Calculated properties

| Crystal | Space group | Case | Theory | Remark | Result | observed |
|---|---|---|---|---|---|---|
| RuSe2 | Pa-3 | - | PBE+D3(BJ) | - | B$_0$ 154 GPa | - |
| CoPt | Pm-3m | - | DFT (PBEsol) | - | mean atomic volume 13.1 Å³ per atom | CoPt (P4/mmm): volume = 13.34 Å³/atom (diffraction) |
| CuInClBr | Amm2 | - | rev-vdW-DF2 | - | ΔH$_f$ -0.57 eV/atom | - |
| Ni$_3$Pd | Pmm2 | - | DFT-LDA | - | ΔH$_f$ 0.09 eV/atom | - |
| CdHgSSe | R3m | - | Stillinger-Weber (force field) | - | mean atomic volume 26.4 Å³ per atom | - |
| CoCu | P3m1 | (0001) plane strained biaxially by -0.5% | DFT (PBE) | - | lattice parameter a 2.498 Å; c-axis length 16.91 Å; crystal density 8.902 g/cm^3; avg. NN distance r$_{NN}$ 2.480 Å; shortest Cu–neighbor distance in the first coordination shell 2.498 Å; first-shell Cu bond distance (max.) 2.592 Å | - |
| HfZrNbN$_3$ | Imm2 | uniaxial strain ε = -1% along [100] | DFT (PBE) | - | mean density of states in a window of roughly ±0.2 eV centred on E$_F$ 0.316 states/eV per atom; strain energy 1.242 meV/atom; uniaxial stress (+ tensile, − compressive) -3.612 GPa | - |
| tetragonal hafnium oxide | - | (001) plane strained biaxially by -2.4% | DFT (PBEsol) | - | strain energy 25.63 meV/atom; mean in-plane stress σ$_∥$ (positive = tensile) -15.97 GPa | - |
| rutile titanium dioxide | P4$_2$/mnm | (100) plane strained biaxially by +1.5% | PET-OMat-S (machine-learned potential) | - | mean atomic volume 10.8 Å³ per atom | unstrained TiO2 (P42/mnm): volume = 10.38 Å³/atom (diffraction) |
| SrCaZr2O6 | Imm2 | - | rigid-ion Morse (force field) | - | mean atomic volume 13.6 Å³ per atom | - |
| In3P2As | P3m1 | +0.75% biaxial strain in the (0001) plane | SCAN | - | mean atomic volume 26.7 Å³ per atom | - |
| Ti$_3$CN$_2$ | P$\bar{3}$m1 | - | DFT (PBEsol) | doubtful: it includes the strain energy of another functional's geometry | ΔH$_f$ -1.59 eV/atom | - |
| AgCu$_2$ | P$\bar{3}$m1 | - | r2SCAN meta-GGA | - | ΔH$_f$ 0.13 eV/atom | - |
| boron arsenide | - | two-dimensional (2D) nanosheet | DFT (PBE) | - | valence band maximum below the vacuum level 4.91 eV | - |
| In$_3$GaTe$_2$Se$_2$ | P3m1 | - | PET-OMAD-S+D3(BJ) (machine-learned potential) | without LO-TO splitting | highest phonon wavenumber at q = 0 (without LO–TO splitting) 252 cm^-1 | - |
| PbSnO$_2$ | - | two-dimensional (2D) nanosheet, in-plane ε$_{xx}$ = ε$_{yy}$ = +1% | DFT (PBE) | - | strain energy 1.052 meV/atom; avg. in-plane σ$_{2D}$ (tension > 0) 0.583 N/m | - |
| InGa$_2$N$_3$ | P3m1 | - | HSE06@PBE | - | calculated E$_{gap}$ 1.53 eV | - |
| ordered W$_{0.5}$Mo$_{0.5}$Te$_2$ | - | two-dimensional (2D) nanosheet, in-plane ε$_{xx}$ = ε$_{yy}$ = -0.8% | DFT (PBE) | without LO-TO splitting | highest phonon wavenumber at q = 0 (without LO–TO splitting) 279 cm^-1 | - |
| K2NiF4-type barium orthostannate | - | (110) plane strained biaxially by -1.5% | DFT (PBEsol) | without LO-TO splitting | highest phonon wavenumber at q = 0 (without LO–TO splitting) 618 cm^-1 | - |
| molybdenum trisulfide | - | two-dimensional (2D) nanosheet, uniaxial ε = +0.75% along the shortest lattice translation | HSE06 hybrid DFT | doubtful: the cells may differ in a second way, such as a distortion that only some of them made, so their differences needn't come from the stated change | valence band maximum below the vacuum level 7.12 eV | - |
| Eu$_2$SrCl$_6$ | P4$_2$/mnm | - | PBE+U | - | net magnetization 1.56 μB/atom | - |
| Al$_4$P$_2$AsSb | Cm | - | GFN1-xTB (tight binding) | - | G$_H$ 27.99 GPa; Young's modulus (Voigt–Reuss–Hill average) 74.08 GPa; Hill-averaged Poisson ratio 0.324; Vickers hardness (empirical model) 4.226 GPa; polycrystalline P-wave velocity 5.591 km/s; shear sound speed (polycrystalline) 2.856 km/s | - |
| RbCoHfF$_7$ | Cmcm | - | PBE+U | - | maximum atom-resolved spin moment 2.800 Bohr magnetons | - |
| ordered Sn$_{0.125}$Si$_{0.875}$C | P3m1 | - | GFN1-xTB (tight binding) | - | lowest ω$_{opt}$(Γ) (< 0 if imaginary) 67.97 cm^-1 | - |